compound  space group  system  functional  remark  ΔH_f [eV atom⁻¹]  expt.
MnInSn  P4/mbm  -  PBEsol  -  0.02  -
sodium hydride NaH  Fm-3m  -  PET-OMAD-S (machine-learned potential)  -  -0.21  formation enthalpy -56.3 kJ/mol, or -0.292 eV/atom (rock-salt, 298 K)
Co5Cu2  P3m1  -  r²SCAN  doubtful: it includes the strain energy of another functional's geometry  0.06  -
WNi6Cu5  Cmmm  -  PBEsol  -  0.00  -
calcium indium nitride CaInN  P4/nmm  -  r²SCAN+D3(BJ)  -  -0.75  -
Hf-Cu compound HfCu2  P6/mmm  -  HSE06  doubtful: it includes the strain energy of another functional's geometry  -0.06  -
4H(a)-TaSe2  -  -  r²SCAN+rVV10  -  -0.93  -
Zr-Ta-Nb compound ZrTa5Nb4  P4/mmm  -  vdW-DF3-opt1  doubtful: it includes the strain energy of another functional's geometry  0.04  -
6H-PbI2  P3m1  -  r²SCAN+D3(BJ)  -  -1.00  PbI2 (P-3m1): formation enthalpy -175.48 kJ/mol, or -0.60624 eV/atom (298 K)
ordered WSe1.5Te0.5  P2/m  two-dimensional structure, thickness 1 layer  PET-OMAD-S+D3(BJ) (machine-learned potential)  -  -0.25  -
Sr2Ga2TaNbO10  P-1  -  LDA  doubtful: it includes the strain energy of another functional's geometry  -2.95  -
Hf2SSe3  Pmn21  -  r²SCAN+D3(BJ)  -  -1.63  -
double perovskite Cs2NaYCl6  -  -  LDA  -  -2.36  formation enthalpy -2400 kJ/mol (ideal cryolite (elpasolite), cubic, single crystal, 298 K, solution calorimetry with thermochemical cycle)
silver indium zirconium telluride AgInZrTe3  P2_1/m  -  mBEEF  doubtful: it includes the strain energy of another functional's geometry  -0.56  -
Sn3GeSSe7  Cm  sheet, 1 layer  rVV10  -  -0.16  -
Mg-Sc-Cu-Zn compound MgScCuZn  F-43m  -  r²SCAN  -  -0.27  -